- Hf4ZrS8Te2 [C2/m]: r2SCAN+D3(BJ) volume 25 Å³/atom
- epsilon-niobium mononitride, at 6 GPa: SCAN volume 11 Å³/atom [expt.: NbN (Fm-3m) at ambient pressure: volume = 10.57 Å³/atom (diffraction)]
- TlSe-type In₀.₅Ga₀.₅Te [I4/mcm], +3% uniaxial strain along [100]: MACE-MPA-0 (machine-learned potential) volume 32 Å³/atom
- TiAlTa₂O₈ [I4̄]: PBEsol volume 10 Å³/atom
- Ta₂ZnC [R3̄m]: r2SCAN+SOC volume 14 Å³/atom
- Ti₃SbO₂ [P3̄m1], at 12 GPa: PET-OMat-S (machine-learned potential) volume 12 Å³/atom
- Ti₃Mo [Cmcm]: PBEsol volume 16 Å³/atom
- UAg₂Si₂ [I4/mmm]: PET-OMat-S (machine-learned potential) volume 18 Å³/atom
- Ti6O [P-31m], +2% uniaxial strain along [0001]: r2SCAN volume 15 Å³/atom [expt.: unstrained Ti6O (P-31m): volume = 15.43 Å³/atom (diffraction)]
- ordered LaIr₂Ge₀.₅Si₁.₅ [P4̄m2], -2.4% biaxial strain in the (001) plane: r2SCAN volume 17 Å³/atom
- BaAs3 [P21/c]: SevenNet-0 (machine-learned potential) volume 28 Å³/atom
- Ag2SiSe3 [Cmc21]: r2SCAN volume 25 Å³/atom
- CaSn₄Se₅ [R3̄m]: BEEF-vdW volume 29 Å³/atom
- RhNiCu₃Al₅ [P4mm], -2% biaxial strain in the (100) plane: HSEsol volume 12 Å³/atom
- Zr₂Te [Cmcm], -1.5% biaxial strain in the (010) plane: HSE06 volume 22 Å³/atom
- C₂N₂S₂Se [Pnma], at 1 GPa: rVV10 volume 18 Å³/atom [expt.: C2N2S2Se (Pnma) at ambient pressure: volume = 20.37 Å³/atom (diffraction)]
- V2Se3 [R-3c]: PBEsol (remark: not the ground state; doubtful) volume 18 Å³/atom
- CdMnOS [P4/nmm]: PBEsol (remark: not the ground state) volume 16 Å³/atom
- vacancy-ordered double perovskite Cs2TeBr6 [Fm-3m], +0.75% uniaxial strain along [001]: PBEsol volume 36 Å³/atom [expt.: unstrained Cs2TeBr6 (Fm-3m): volume = 35.85 Å³/atom (diffraction)]
- Ta₃W₂CN₄ [P3m1]: HSE06 volume 10 Å³/atom
- rock-salt gallium(II) telluride, at 6 GPa: optB88-vdW volume 24 Å³/atom [expt.: GaTe (C2/m) at ambient pressure: volume = 29.94 Å³/atom (diffraction)]
- CsRbOsO₄ [I4̄], I-4 order with 78% unlike pairs: SevenNet-l3i5 (machine-learned potential) volume 29 Å³/atom
- Cd₅Mg₂Te₇ [R3m]: MACE-MPA-0 (machine-learned potential) volume 36 Å³/atom
- ordered Mg₀.₅Zn₀.₅S₀.₇₅Te₀.₂₅ [Pmmm]: PBEsol volume 19 Å³/atom
- Sn₇C₇Si₂ [P3m1]: SevenNet-l3i5 (machine-learned potential) (remark: doubtful: it relaxed to a cell whose proportions differ from the given one's by over 8%) volume 18 Å³/atom
- FrCs₂Ag₃Sb₂ [R3̄m]: r2SCAN volume 38 Å³/atom
- SrO (strontia) [P6₃/mmc]: AM05 volume 20 Å³/atom [expt.: SrO (Fm-3m): volume = 17.01 Å³/atom (diffraction)]
- BaGe2P2 [R-3m]: rev-vdW-DF2 volume 24 Å³/atom [expt.: BaGe2P2 (P42mc): volume = 24.66 Å³/atom (diffraction)]
- Lu₃InC [Pm3̄m]: LDA volume 20 Å³/atom
- Co6Rh [C2/m]: PBEsol volume 11 Å³/atom
- La₂Pt₃In₃ [Amm2]: PBEsol volume 22 Å³/atom
- Ag₃NbS₃Se [R3m]: r2SCAN volume 28 Å³/atom